formula; symmetry; case; functional; remark; ω_max(Γ) [cm⁻¹]; lab value
Mg3STe2; P-3m1; +2% biaxial (10-10) strain at constant perpendicular cell length; r2SCAN; without LO-TO splitting; 296; -
yttrium zirconium carbide (Y2ZrC3); I4/mmm; -; PBEsol; without LO-TO splitting; 523; -
TaW3Mo3Al intermetallic; R3; -; PBEsol; without LO-TO splitting; 325; -
francium cesium chloride (FrCs3Cl4); Cmmm; -; PET-MAD-S 1.6 (machine-learned potential); without LO-TO splitting; 120; -
NaSrHgBi; F-43m; -; PBEsol; without LO-TO splitting; 138; -
Mn2RuC6N6; P-31m; -; PBEsol; "not the ground state; without LO-TO splitting"; 2087; -
2H-WSe2; -; -; rev-vdW-DF2; without LO-TO splitting; 300; highest zone-centre phonon 310 cm⁻¹ (resonant Raman scattering)
Li2MgSnSe2Te2; C2; -; PBEsol; without LO-TO splitting; 363; -